- H3NaOV [#2], at the lattice parameters of NaNbOH3: WC largest spin moment on one atom 1.058 μB
- LFP [#43]: PBE largest spin moment on one atom 3.585 μB, energy relative to the Pnma structure 51.51 meV/atom [expt.: LiFePO4 (olivine, Pnma): ordered moment = 3.8 μB (for Fe, neutron diffraction)]
- AuBaGdSi3 [#70]: PBE+U largest spin moment on one atom 6.960 μB
- Mn2O8Pb2Sn [#5]: PBE+U largest spin moment on one atom 2.080 μB
- F4FeLi [#141]: mBJ (remark: not the ground state) largest spin moment on one atom 4.295 μB
- Cs4CuCrF8 [I4/mcm]: r2SCAN largest spin moment on one atom 3.640 μB
- FeMn2O7S [#8]: PBE+U largest spin moment on one atom 4.400 μB
- NiO4TlV [#62]: r2SCAN largest spin moment on one atom 1.610 μB
- cobalt monoxide [#119]: PBE largest spin moment on one atom 2.177 μB [expt.: CoO (Fm-3m): ordered moment = 3.8 μB (for Co, bulk)]
- CuHgMnO4 [Cmcm]: r2SCAN largest spin moment on one atom 2.960 μB
- BrPPbTi, freestanding sheet, at the lattice parameters of ZrPbPBr: HSE06 largest spin moment on one atom 1.077 μB
- AlAs2FeO6 [#160]: LDA largest spin moment on one atom 3.651 μB
- chromium tantalate [#65]: PBE largest spin moment on one atom 2.784 μB
- CsFeNb2O7 [#26]: r2SCAN largest spin moment on one atom 4.050 μB
- CrI3, sheet: r2SCAN largest spin moment on one atom 3.203 μB
- PdNiPt2O6 [Cmmm]: r2SCAN largest spin moment on one atom 1.690 μB
- LiMn4NaS8 [#216], +1% (110) biaxial strain, out-of-plane dimension fixed: PBEsol largest spin moment on one atom 2.526 μB, energy relative to the unstrained cell 1.628 meV/atom, mean in-plane stress, positive in tension 1.548 GPa
- Sr2MnO4 [I4/mmm]: vdW-DF largest spin moment on one atom 2.619 μB [expt.: ordered moment = 2.42 μB (K2NiF4 type, for Mn, along c, neutron diffraction)]
- Sr2HfRuO6 [C2/m], +4.5% biaxial strain in the (001) plane: HSE06 largest spin moment on one atom 1.591 μB
- Co2K4O5Rb2 [#136]: r2SCAN largest spin moment on one atom 2.450 μB
- Li2CoCl4 [Cmmm], -4.5% biaxial strain in the (001) plane: LDA largest spin moment on one atom 2.453 μB [expt.: unstrained Li2CoCl4 (low temperature orthorhombic, Cmmm): ordered moment = 2.19 μB (for Co, 3.5 K, neutron powder diffraction)]
- cupric chloride, freestanding sheet, +1.5% in-plane uniaxial strain perpendicular to the shortest lattice vector: PBEsol+U (remark: doubtful: it relaxed to a cell whose proportions differ from the given one's by over 8%) largest spin moment on one atom 0.557 μB, energy relative to the unstrained cell 0.223 meV/atom, uniaxial stress, positive in tension 0.179 N/m
- Ca7Ir2NiO12 [#155]: PBE+U largest spin moment on one atom 1.760 μB
- BaSrVSnO6 [P3m1]: PBE+U largest spin moment on one atom 0.966 μB